Computed values

We ran HSE06@PBE on ordered Sn0.5Si0.5O2 (space group Cmmm) ((001) plane strained biaxially by -2%) and found that its calculated direct gap E_g,dir is 4.404 eV.
We ran HSE06@PBE on ZrHfSr2N4 (space group C2/m) (under uniaxial strain of +4.5% in the [100] direction, other dimensions fixed) and found that its calculated direct gap E_g,dir is 1.552 eV.
When a sheet of BaSb2Te4 is calculated with DFT-LDA, the calculated direct gap E_g,dir is 1.239 eV.
We ran PBEsol0 on HfO2 (space group Pca21) and found that its calculated direct gap E_g,dir is 6.982 eV. In experiments on HfO2 (phase not stated), the smallest direct gap is 5.9 eV.
When NaLiNb2O6 (space group R3) (+1.6% biaxial strain in the (11-20) plane) is calculated with HSE06@PBE, the calculated direct gap E_g,dir is 5.007 eV.
We ran GFN1-xTB (tight binding) on 21R-silicon carbide (uniaxial strain ∥ [1-100]: +3%) and found that its calculated direct gap E_g,dir is 2.907 eV. Experimentally, unstrained SiC (cubic, F-43m) has a smallest direct gap of 6.0 eV (300 K).
When a free-standing 2D crystal of Y2Se2Te is calculated with HSE06 hybrid DFT, the calculated direct gap E_g,dir is 2.227 eV.
We ran HSEsol on a free-standing 2D crystal of GeSnS2Se2 (uniaxially strained by +2.4% along a shortest lattice vector, transverse dimensions unchanged) and found that its calculated direct gap E_g,dir is 1.374 eV.
When ordered Cs0.25Rb0.75H (space group Pm-3m) (uniaxial strain ∥ [110]: -0.75%) is calculated with HSE06@PBE, the calculated direct gap E_g,dir is 3.356 eV.
When MoWS3Se (space group P3m1) ((0001) plane strained biaxially by -3%) is calculated with GFN1-xTB (tight binding), the calculated direct gap E_g,dir is 1.973 eV.
We ran r2SCAN meta-GGA on Ti2ZrPb3O9 (space group P4/mmm) and found that its calculated direct gap E_g,dir is 1.996 eV.
We ran HSE06@PBE on a free-standing 2D crystal of SnSSe and found that its calculated direct gap E_g,dir is 2.092 eV.
When GeSi2O6 (space group C222) (+3% biaxial strain in the (001) plane, other dimensions held) is calculated with GGA-PBEsol, the calculated direct gap E_g,dir is 4.295 eV.
When sodium zinc orthosilicate (Na2ZnSiO4) (space group Pc) ((001) plane strained biaxially by -2.4%) is calculated with HSE06@PBE, the calculated direct gap E_g,dir is 5.463 eV.
We ran GW (G0W0@PBE) on potassium chloride (KCl) (under biaxial strain of -3.6% in the (001) plane, other dimensions fixed) and found that its calculated direct gap E_g,dir is 8.062 eV. In experiments on unstrained KCl (Fm-3m), the band gap is 8.5 eV.
When a free-standing 2D crystal of ordered WSe1.5Te0.5 is calculated with PBE0@PBE, the calculated direct gap E_g,dir is 2.509 eV.